Simulation summary

Crystal, Space group, Case, Theory, Volume [A^3/atom], experiment
TaWMo2C4, P3m1, -, PBEsol, 10.5, -
Y4RuNi3, I4/mmm, -, SevenNet-l3i5 (machine-learned potential), 19.7, -
ordered AlAs0.75Sb0.25, P-4m2, -, WC, 24.4, -
Sr2Fe4GeP3, Amm2, -, r2SCAN, 16.6, -
GdH3, P63/mmc, -2% biaxial strain in the (0001) plane, r2SCAN, 9.7, unstrained GdH3 (P-3c1): volume 10.13 Å³/atom (diffraction)
MgCdS2, P-3m1, -, r2SCAN-L, 19.1, -
Pt2Pd8MgInGe2, I4/mmm, +1.2% biaxial strain parallel to (001), PBEsol, 15.8, -
orthorhombic iron tetraboride, -, -1.5% biaxial strain parallel to (001), r2SCAN, 7.0, unstrained FeB4 (Pnnm): volume 7.28 Å³/atom (diffraction)
Sc3BiSeO5, P21/m, -, r2SCAN, 14.7, -
B1 cadmium monosulfide, -, +1.2% biaxial strain parallel to (111), PBEsol, 19.9, unstrained CdS (F-43m): volume 24.81 Å³/atom (diffraction)
Na2SiS3, Cmc21, -, HSE06, 24.0, -
Ag7Ni2, I4/mmm, input symmetry Immm, EAM (force field), 15.9, -